Simulation summary

crystal & space group & functional & remark & result & lab value \\
\hline
Cr2TiS4 & C2/m & hybrid DFT (HSE06) & - & calculated direct band gap 0.52 eV & - \\
Mg3Ni3PdO8 & R-3m & hybrid DFT (HSE06) & - & calculated direct band gap 3.61 eV & - \\
TlSeO$_{3}$ & P2$_{1}$/c & hybrid DFT (HSE06) & - & calculated direct band gap 3.09 eV; calculated electronic band gap E$_{g}$ with SOC included 2.78 eV; calculated smallest direct gap including spin–orbit coupling (SOC) 3.09 eV & - \\
Ca$_{3}$In$_{2}$N$_{4}$ & C2/c & hybrid DFT (HSE06) & - & calculated direct band gap 1.89 eV; calculated electronic band gap E$_{g}$ with SOC included 1.89 eV & - \\
Na$_{2}$PtH$_{2}$F$_{8}$ & C2/m & hybrid DFT (HSE06) & - & calculated direct band gap 4.77 eV; calculated electronic band gap E$_{g}$ with SOC included 4.58 eV; calculated smallest direct gap including spin–orbit coupling (SOC) 4.58 eV & - \\
NiSiF6 & R-3 & hybrid DFT (HSE06) & - & calculated direct band gap 6.39 eV & - \\
Sr₆BiAl(BO₃)₆ & #148 & GW (G0W0@r²SCAN) & - & calculated direct band gap 6.77 eV; QP weight at the VBM 0.80; spectral weight of the quasiparticle peak at the CBM 0.84; calculated electronic band gap E$_{g}$ with SOC included 5.72 eV; calculated smallest direct gap including spin–orbit coupling (SOC) 5.76 eV & - \\
CsRb$_{2}$TeF & P4/mmm & hybrid DFT (HSE06) & - & calculated direct band gap 2.96 eV; calculated electronic band gap E$_{g}$ with SOC included 2.70 eV; calculated smallest direct gap including spin–orbit coupling (SOC) 2.70 eV & - \\
Na3MnSc2Se6 & C2/m & hybrid DFT (HSE06) & - & calculated direct band gap 0.27 eV & - \\
K$_{3}$(CO$_{3}$)F & R$\bar{3}$c & GW (G0W0@r²SCAN) & - & calculated direct band gap 7.65 eV; QP weight at the VBM 0.81; spectral weight of the quasiparticle peak at the CBM 0.89 & - \\
C$_{15}$H$_{10}$O$_{2}$ & P$\bar{1}$ & hybrid DFT (HSE06) & - & calculated direct band gap 3.45 eV; calculated electronic band gap E$_{g}$ with SOC included 3.41 eV & - \\
Al$_{3}$(PO$_{4}$)$_{2}$F$_{3}$·7H$_{2}$O & P$\bar{1}$ & hybrid DFT (HSE06) & - & calculated direct band gap 7.34 eV; calculated electronic band gap E$_{g}$ with SOC included 7.27 eV & - \\
Na$_{4}$PuO$_{4}$ & C2/m & DFT (r2SCAN) & - & calculated direct band gap 0.96 eV; calculated electronic band gap E$_{g}$ with SOC included 0.67 eV & - \\
Na$_{2}$Cu$_{2}$PoO$_{6}$ & C2/m & hybrid DFT (HSE06) & - & calculated direct band gap 2.42 eV & - \\
Li$_{4}$MnPdO$_{6}$ & C2 & hybrid DFT (HSE06) & - & calculated direct band gap 3.68 eV & - \\
C$_{6}$H$_{14}$N$_{8}$O$_{2}$ & C2/c & hybrid DFT (HSE06) & - & calculated direct band gap 6.58 eV; calculated electronic band gap E$_{g}$ with SOC included 6.51 eV & - \\
K2ReI6 & P21/c & hybrid DFT (HSE06) & - & calculated direct band gap 2.33 eV & - \\
ordered Mg$_{0.5}$Hg$_{0.25}$Cd$_{0.25}$S & I$\bar{4}$2m & GW (G0W0@r²SCAN) & - & calculated direct band gap 3.07 eV; QP weight at the VBM 0.77; spectral weight of the quasiparticle peak at the CBM 0.80; calculated electronic band gap E$_{g}$ with SOC included 3.06 eV; calculated smallest direct gap including spin–orbit coupling (SOC) 3.06 eV & - \\
Cs$_{2}$ScPuBr$_{6}$ & Fm$\bar{3}$m & hybrid DFT (HSE06) & - & calculated direct band gap 1.27 eV & - \\
Ba$_{3}$TiO$_{5}$ & I4/mcm & GW (G0W0@r²SCAN) & - & calculated direct band gap 4.79 eV; QP weight at the VBM 0.75; spectral weight of the quasiparticle peak at the CBM 0.83; calculated electronic band gap E$_{g}$ with SOC included 4.76 eV; calculated smallest direct gap including spin–orbit coupling (SOC) 4.77 eV & - \\
C$_{6}$H$_{4}$PbS$_{2}$ & P2$_{1}$/c & hybrid DFT (HSE06) & - & calculated direct band gap 1.95 eV; calculated electronic band gap E$_{g}$ with SOC included 1.55 eV; calculated smallest direct gap including spin–orbit coupling (SOC) 1.67 eV & - \\
CuFe3(PO4)4 & Pm & hybrid DFT (HSE06) & - & calculated direct band gap 1.40 eV & - \\
Ba$_{2}$CdO$_{2}$I$_{2}$ & C2/m & hybrid DFT (HSE06) & - & calculated direct band gap 4.59 eV; calculated electronic band gap E$_{g}$ with SOC included 4.33 eV; calculated smallest direct gap including spin–orbit coupling (SOC) 4.33 eV & - \\
K$_{2}$HgReCl$_{8}$ & P2/m & hybrid DFT (HSE06) & - & calculated direct band gap 2.86 eV & - \\
Cs$_{3}$AuCl$_{2}$ & Immm & r²SCAN+rVV10 & - & calculated direct band gap 3.42 eV; calculated electronic band gap E$_{g}$ with SOC included 3.31 eV & - \\
LiGdSeS & R3m & hybrid DFT (HSE06) & - & calculated direct band gap 2.64 eV & - \\
La$_{3}$O$_{3}$(AsO$_{4}$) & C2/m & hybrid DFT (HSE06) & - & calculated direct band gap 5.34 eV; calculated electronic band gap E$_{g}$ with SOC included 5.34 eV & - \\
LaYb$_{4}$O(BO$_{3}$)$_{3}$ & Cm & hybrid DFT (HSE06) & - & calculated direct band gap 1.57 eV; calculated electronic band gap E$_{g}$ with SOC included 1.01 eV; calculated smallest direct gap including spin–orbit coupling (SOC) 1.01 eV & - \\
Ba$_{2}$BiFeSe$_{5}$ & Pnma & hybrid DFT (HSE06) & - & calculated direct band gap 1.89 eV; calculated electronic band gap E$_{g}$ with SOC included 1.75 eV & - \\
NdGdS$_{3}$ & Cmcm & hybrid DFT (HSE06) & 4f levels left out & calculated direct band gap 1.76 eV & - \\
Ba$_{2}$YInTe$_{5}$ & Cmc2$_{1}$ & hybrid DFT (HSE06) & - & calculated direct band gap 1.40 eV; calculated electronic band gap E$_{g}$ with SOC included 1.14 eV; calculated smallest direct gap including spin–orbit coupling (SOC) 1.14 eV & band gap 1.36 eV (powder, diffuse reflectance) \\
PbLu$_{2}$Te$_{4}$ & P2/m & hybrid DFT (HSE06) & - & calculated direct band gap 1.81 eV; calculated electronic band gap E$_{g}$ with SOC included 1.17 eV; calculated smallest direct gap including spin–orbit coupling (SOC) 1.26 eV & - \\